Calculated properties

Compound & Space group & Case & Theory & Remark & Result & measured \\
\hline
FePtGa2 & P4/mmm & (110) surface, 8.4 Å film & PBEsol & doubtful & workfunction 4.96 eV & - \\
cesium potassium indium arsenide Cs₇K₅In₂As₆ & Pm & - & PET-OMat-S (machine-learned potential) & - & bulk modulus B0 9 GPa & - \\
Pd-Cu-Sn compound PdCuSn₂ & Pnnm & (010) slab, 7.0 Å thick film & PBEsol & - & workfunction 4.16 eV & - \\
gray As & R3̄m & - & SevenNet-l3i5 (machine-learned potential) & - & atomic volume 23.4 Å³/atom & volume = 21.52 Å³/atom (299 K, diffraction) \\
Al & Fm-3m & neutral Al vacancy, 27-atom cell, from the pure elements & PBE & doubtful & E_form 0.61 eV & Al (fcc, Fm-3m): vacancy formation energy = 0.67 eV (weighted average of published experiments) \\
Mo-Ni compound Mo₃Ni & Pm3̄m & (111) slab, 8.8 Å thick film & SevenNet-0 (machine-learned potential) & - & surface energy σ 2.08 J/m² & - \\
BaSrF4 & P4/nmm & (100) surface, 4.2 Å film & HSE06@PBE & - & calculated electronic band gap 7.70 eV & - \\
double perovskite Cs₂AgInBr₆ & Fm3̄m & - & PBE+D3 & - & atomic volume 34.5 Å³/atom & - \\
Bi₂Sb₂Te₅Se & Cm & - & LDA & - & calculated minimum direct band gap 0.402 eV & - \\
W₄S₇Se & P3m1 & neutral W vacancy (site 1 of 4), 48-atom cell, μi = μi(pure element) & r2SCAN+D3(BJ) & doubtful: it includes the strain energy of another functional's geometry & E_form 6.57 eV & - \\
Hf₂S₂SeTe & P3m1 & I incorporated on the Te sublattice, substitution level 1/4 & rVV10 & - & ΔE_sub -0.44 eV & - \\
indium aluminum arsenide InAlAs₂ & P3̄m1 & (101̄0) slab, 6.7 Å thick film & SevenNet-l3i5 (machine-learned potential) & - & surface energy σ 0.41 J/m² & - \\
scandium indium nitride ScInN₂ & R3̄m & (112̄0) slab, 4.9 Å thick film & PBE & - & surface energy σ 2.14 J/m² & - \\
high quartz (SiO₂) & - & - & r2SCAN & doubtful: it includes the strain energy of another functional's geometry & E_form -3.04 eV atom⁻¹ & SiO2 (cristobalite): formation enthalpy = -909.5 kJ/mol (298 K) \\
tantalum tungsten nitride TaWN₂ & P3m1 & (112̄0) slab, 7.5 Å thick film & LDA & - & calculated electronic band gap 0.00 eV & - \\
CoNiGeSi & P4mm & (110) slab, 4.4 Å thick film & optB88-vdW & doubtful: it includes the strain energy of another functional's geometry & surface energy σ 1.17 J/m² & - \\
CoRuCu2Al8 & I4/mmm & - & PBEsol & - & atomic volume 15.8 Å³/atom & - \\
BiSbSeTe₂ & - & neutral Te vacancy (next to 2 Bi and 1 Sb) in a sheet, 20-atom supercell & r2SCAN+D3(BJ) & doubtful & electron affinity (EA) 4.14 eV & - \\
W2TiMoSe8 & Pmm2 & - & r2SCAN+D3(BJ) & - & atomic volume 20.8 Å³/atom & - \\
Sc₂CN & P4/mmm & - & PBE & - & mean density of states in a window of roughly ±0.2 eV centred on EF 0.444 states/eV per atom; mean carrier speed at the Fermi energy 5.201 10⁵ m/s & - \\
ZrSiTe & P4/nmm & (100) slab, 3.7 Å thick film & PBEsol & - & workfunction 4.60 eV & - \\
InAlB₂P₄ & R3m & neutral Al vacancy, 32-atom supercell & PW91 & - & mean density of states in a window of roughly ±0.4 eV centred on EF 0.209 states/eV per atom & - \\
Na6MnCl8 & Fm-3m & - & HSE06 & - & calculated maximum gap around the Fermi energy 5.285 eV; calculated occupied-unoccupied gap 5.285 eV; maximum local spin moment 4.554 μB & - \\
Mg₄SeTe₃ & P3m1 & (112̄0) slab, 9.0 Å thick film & PBE & - & calculated minimum direct band gap 2.578 eV & - \\